1. Mg₄SSe₂Te in P3m1: PET-MAD-S 1.6 (machine-learned potential) elastic constant C44 14.98 GPa, VRH Poisson's ratio 0.337, longitudinal sound velocity vl (polycrystalline) 4.633 km/s, aggregate shear-wave velocity VS 2.298 km/s, θD from elastic constants 255.7 K
2. Hf2GeSiO8 in I-4: MACE-MPA-0 (machine-learned potential) elastic constant C44 76.55 GPa, VRH Poisson's ratio 0.311, longitudinal sound velocity vl (polycrystalline) 6.669 km/s, aggregate shear-wave velocity VS 3.494 km/s, θD from elastic constants 535.5 K
3. NiCoIrSi₆ in I4mm: MACE-MPA-0 (machine-learned potential) elastic constant C44 67.64 GPa, VRH Poisson's ratio 0.373, longitudinal sound velocity vl (polycrystalline) 6.171 km/s, aggregate shear-wave velocity VS 2.775 km/s, θD from elastic constants 386.9 K
4. γ-CuBr in F-43m: rSCAN elastic constant C44 16.62 GPa, VRH Poisson's ratio 0.395, longitudinal sound velocity vl (polycrystalline) 3.502 km/s, aggregate shear-wave velocity VS 1.458 km/s, θD from elastic constants 173.2 K; vs experiment: C44 = 14.7 GPa, longitudinal speed of sound = 3.33 km/s (single crystal, low temperature, resonant Brillouin scattering), Debye temperature = 163 K (from elastic constants, from the elastic constants measured by Hanson et al.)
5. Al₂Au in P-3m1: PET-OMat-S (machine-learned potential) elastic constant C44 58.87 GPa, VRH Poisson's ratio 0.314, longitudinal sound velocity vl (polycrystalline) 4.332 km/s, aggregate shear-wave velocity VS 2.257 km/s, θD from elastic constants 291.6 K; vs experiment: Al2Au (Fm-3m): Debye temperature = 192 K (from 197Au recoil-free fraction, Mössbauer recoil-free fraction)
6. CdNi₄Mn₂Si in R-3m: SevenNet-l3i5 (machine-learned potential) elastic constant C44 34.40 GPa
7. wurtzite HgSe: DFT-PBEsol (remark: doubtful) elastic constant C44 11.54 GPa, VRH Poisson's ratio 0.379, longitudinal sound velocity vl (polycrystalline) 2.934 km/s, aggregate shear-wave velocity VS 1.295 km/s, θD from elastic constants 141.6 K; vs experiment: HgSe (F-43m): Poisson's ratio = 0.361 (isotropic average of measured elastic constants); HgSe (zinc blende, F-43m): Debye temperature = 152 K (from elastic constants)
8. ordered HfGe₀.₅Sn₀.₅ in R3m: PET-OMat-S (machine-learned potential) elastic constant C44 56.81 GPa, VRH Poisson's ratio 0.396, longitudinal sound velocity vl (polycrystalline) 3.300 km/s, aggregate shear-wave velocity VS 1.369 km/s, θD from elastic constants 162.9 K
9. Zr2W2C3 in R3m: PET-OMat-S (machine-learned potential) elastic constant C44 68.36 GPa, VRH Poisson's ratio 0.315, longitudinal sound velocity vl (polycrystalline) 5.909 km/s, aggregate shear-wave velocity VS 3.073 km/s, θD from elastic constants 437.3 K
10. FeBi₂ScO₆ in R3: SevenNet-l3i5 (machine-learned potential) elastic constant C44 43.66 GPa, VRH Poisson's ratio 0.308, longitudinal sound velocity vl (polycrystalline) 4.657 km/s, aggregate shear-wave velocity VS 2.454 km/s, θD from elastic constants 343.5 K
11. half-Heusler PtHfGe: DFT-PBE elastic constant C44 77.52 GPa, VRH Poisson's ratio 0.321, longitudinal sound velocity vl (polycrystalline) 4.285 km/s, aggregate shear-wave velocity VS 2.199 km/s, θD from elastic constants 272.1 K
12. fcc Pt: DFT-PBEsol elastic constant C44 78.54 GPa, VRH Poisson's ratio 0.394, longitudinal sound velocity vl (polycrystalline) 4.200 km/s, aggregate shear-wave velocity VS 1.756 km/s, θD from elastic constants 239.9 K; vs experiment: C44 = 76.5 GPa (single crystal, 300 K), Poisson's ratio = 0.396, longitudinal speed of sound = 4.15 km/s, transverse speed of sound = 1730 m/s (293 K), Debye temperature = 229 K (calorimetric, low-temperature limit)
13. AlBiSc₂O₆ in R3: MACE-MPA-0 (machine-learned potential) elastic constant C44 66.75 GPa, VRH Poisson's ratio 0.288, longitudinal sound velocity vl (polycrystalline) 6.341 km/s, aggregate shear-wave velocity VS 3.460 km/s, θD from elastic constants 502.0 K
14. GaAl6P7 in R3m: MACE-MPA-0 (machine-learned potential) elastic constant C44 38.05 GPa
15. Ge₂V₂Te₅ in P-3m1: PET-OMat-S (machine-learned potential) elastic constant C44 17.10 GPa
16. MgGa3 in Pm-3m: BLYP elastic constant C44 2.33 GPa, VRH Poisson's ratio 0.445, longitudinal sound velocity vl (polycrystalline) 2.841 km/s, aggregate shear-wave velocity VS 0.897 km/s, θD from elastic constants 110.6 K
17. HgZnSe2 in R3m: PBE+D3(BJ) (remark: doubtful) elastic constant C44 16.01 GPa, VRH Poisson's ratio 0.355, longitudinal sound velocity vl (polycrystalline) 3.396 km/s, aggregate shear-wave velocity VS 1.609 km/s, θD from elastic constants 181.6 K
18. Al₂NiRu in P4/mmm: PET-OMat-S (machine-learned potential) elastic constant C44 104.9 GPa, VRH Poisson's ratio 0.261, longitudinal sound velocity vl (polycrystalline) 6.596 km/s, aggregate shear-wave velocity VS 3.753 km/s, θD from elastic constants 530.1 K
19. Al₄ThC₄ in I4/m: PET-OMat-S (machine-learned potential) elastic constant C44 77.89 GPa, VRH Poisson's ratio 0.247, longitudinal sound velocity vl (polycrystalline) 7.055 km/s, aggregate shear-wave velocity VS 4.087 km/s, θD from elastic constants 579.2 K
20. fluorite-type Al₂Pt in Fm-3m: DFT-PBEsol elastic constant C44 46.70 GPa, VRH Poisson's ratio 0.364, longitudinal sound velocity vl (polycrystalline) 4.921 km/s, aggregate shear-wave velocity VS 2.276 km/s, θD from elastic constants 296.4 K
21. Hf8C5 in R-3m: PET-MAD-S 1.6 (machine-learned potential) elastic constant C44 102.8 GPa, VRH Poisson's ratio 0.168, longitudinal sound velocity vl (polycrystalline) 4.874 km/s, aggregate shear-wave velocity VS 3.080 km/s, θD from elastic constants 407.6 K
22. AlFeLa₂O₆ in R-3: SevenNet-l3i5 (machine-learned potential) elastic constant C44 68.92 GPa
23. Al₃Cu₅ in P-6m2: EAM (force field) elastic constant C44 11.29 GPa, VRH Poisson's ratio 0.441, longitudinal sound velocity vl (polycrystalline) 4.606 km/s, aggregate shear-wave velocity VS 1.501 km/s, θD from elastic constants 208.4 K
24. GaInSSe in P-6m2: SevenNet-l3i5+D3(BJ) (machine-learned potential) elastic constant C44 6.14 GPa